Computed values

- NbTi2Si2 (P4/mbm, No. 127), +3% strain along [110], no Poisson relaxation: HSE06 calculated band-gap energy 0.00 eV
- Y3CuN (Pm-3m, No. 221): LDA calculated band-gap energy 0.00 eV
- CsSbO2 (C2/c, No. 15): HSE06 calculated band-gap energy 3.35 eV
- B4P2AsSb (Amm2, No. 38), 2.5 GPa: GFN1-xTB (tight binding) calculated band-gap energy 1.07 eV
- Ge2PtSe2S4 (Cm, No. 8): LDA calculated band-gap energy 0.44 eV
- ordered IrBiSe0.75S0.25 (R3, No. 146): SCAN+rVV10 calculated band-gap energy 0.81 eV
- CuV (Pm-3m, No. 221): SCAN calculated band-gap energy 0.00 eV
- Al7Ti (P2/m, No. 10): r2SCAN calculated band-gap energy 0.00 eV
- Fr2KInH2F4 (I4/mmm), on the lattice of Fr2KBiH2F4: HSE06 calculated band-gap energy 5.89 eV
- bismuth oxyselenide (I4/mmm, No. 139), uniaxial strain ∥ [100]: -0.5%: PBEsol calculated band-gap energy 0.43 eV
- BaBiO2I (I4mm): B3PW91 calculated band-gap energy 3.27 eV
- InNaCs2I4 (P2/m, No. 10), (001) in-plane biaxial strain of +1%: LDA calculated band-gap energy 2.42 eV
- α-cadmium diphosphide: HLE17 calculated band-gap energy 2.09 eV [experiment: CdP2 (P43212): band gap = 2.02 eV (single crystal, 293 K)]
- Li2GeMoN4 (I-4): HSE06 calculated band-gap energy 2.84 eV
- Li2BeSnSe4 (I-4): HSE06 calculated band-gap energy 2.82 eV
- Al2AuAgO4 (P-3m1, No. 164), 2/2 SL: HSE06 calculated band-gap energy 1.43 eV